Computed values

Within SOGGA, Na2ScO6Br (R-3) is found to have an elastic stiffness coefficient c13 of 77.70 GPa, an elastic stiffness coefficient c33 of 211.6 GPa, an elastic stiffness coefficient c44 of 69.82 GPa, a polycrystalline Poisson's ratio ν (Hill average) of 0.263, an aggregate compressional wave velocity VP of 7.488 km s⁻¹ and a vt (polycrystal) of 4.245 km s⁻¹.
Within DFT (r2SCAN), InGaAs2 (Pmm2) is found to have a V/N of 21.0 Å^3/atom.
Within DFT (r2SCAN), cubic K₃TlF₄ (Pm3̄m, no. 221) is found to have a computed energy band gap of 3.96 eV.
tetragonal ZnPdCu₂ (P4/mmm, no. 123) was studied in DFT-PBEsol, where its average DOS within approximately ±0.4 eV of the Fermi level equals 0.230 states/eV per atom and its highest zone-center phonon frequency of the computed cell equals 252.6 1/cm.
monoclinic HgAsOSe (C2, no. 5) was studied in DFT-PBEsol, where its hole conductivity effective mass (directional harmonic mean) equals 0.821 m0.
orthorhombic Al₂SSe₂ (Imm2, no. 44) (at the lattice parameters of Ga₂SSe₂) was studied in DFT-PBEsol (remark: without LO-TO splitting), where its highest optical phonon frequency at Γ equals 479 1/cm.
hexagonal BaCaPH (P6₃mc, no. 186) was studied in PET-OMat-S+D3(BJ) (machine-learned potential), where its V/N equals 26.0 Å^3/atom.
orthorhombic Mn₂FeNi (Pmm2, no. 25) was studied in DFT (r2SCAN) (remark: without LO-TO splitting), where its highest optical phonon frequency at Γ equals 333 1/cm.
phenacite-type Ge₃N₄ ((101̄0) plane strained biaxially by -3%, remaining dimensions unchanged) was studied in DFT (r2SCAN), where its strain energy Es equals 34.93 meV atom⁻¹ and its average of the two in-plane principal stresses (tension taken as positive) equals -16.04 GPa.
Within DFT (r2SCAN), tetragonal Fe₂CoMn₂Ni (P4mm, no. 99) is found to have a V/N of 12.5 Å^3/atom.
trigonal Co₂Al₂Si (P3̄m1, no. 164) (uniaxial strain ∥ [0001]: +1%) was studied in MACE-MPA-0 (machine-learned potential), where its lowest zone-centre optic mode frequency (negative when imaginary) equals 193.7 1/cm.
monoclinic Ta₂NbCN₂ (Pm, no. 6) ([100], [010] shear strain component = +3%) was studied in hybrid DFT (HSE06), where its computed energy band gap equals 0.00 eV.
2H-WS2 (P63/mmc) (+2% uniaxial strain along [1-100]) was studied in MACE-MPA-0+D3(BJ) (machine-learned potential), where its V/N equals 18.1 Å^3/atom. Measurements on unstrained WS2 (P63/mmc) find a volume of 17.68 Å³/atom (diffraction).
Within DFT-PBEsol, SiGe4C (I-4m2) (at 3 GPa) is found to have an average DOS within approximately ±0.2 eV of the Fermi level of 0.083 states/eV per atom.
orthorhombic ordered In₀.₆Al₀.₄P₀.₆As₀.₄ (Imm2, no. 44) was studied in B3PW91, where its computed energy band gap equals 1.91 eV.
Within AM05, B2 VRu (Pm3̄m, no. 221) is found to have an average DOS within approximately ±0.4 eV of the Fermi level of 1.669 states/eV per atom.
Within SevenNet-l3i5 (machine-learned potential), rhombohedral Bi₂CrAlO₆ (R3, no. 146) is found to have a lowest zone-centre optic mode frequency (negative when imaginary) of 81.02 1/cm.
Within DFT-PBEsol, rhombohedral Ag₄LiI₅ (R3̄m, no. 166) (remark: without LO-TO splitting) is found to have a highest optical phonon frequency at Γ of 258 1/cm.
Within DFT-PBEsol, rhombohedral K₂ZnGeCl₆ (R3, no. 146) (remark: doubtful: two programs disagree under PBEsol) is found to have a V/N of 30.9 Å^3/atom.
tetragonal LaLu₂Zn (P4mm, no. 99) was studied in AM05, where its average DOS within approximately ±0.2 eV of the Fermi level equals 1.078 states/eV per atom and its average electron speed at the Fermi level equals 2.850 10⁵ m/s.
Within DFT (r2SCAN), tetragonal ordered LiMg₀.₅Zn₀.₅As (P4̄m2, no. 115) (remark: doubtful) is found to have an average electron effective mass of 0.18 m0.
Within DFT-PBEsol, HgZnCdSe3 (Cc) is found to have a lowest zone-centre optic mode frequency (negative when imaginary) of 26.97 1/cm.
Pb3ZnSeTe3 (Amm2) was studied in PET-OMAD-S (machine-learned potential), where its V/N equals 31.4 Å^3/atom.
Within DFT-PBEsol, 2H β-CuCNS ((101̄0) biaxial strain, ε = +0.5%) is found to have a strain energy Es of 0.369 meV atom⁻¹ and an average of the two in-plane principal stresses (tension taken as positive) of 0.709 GPa.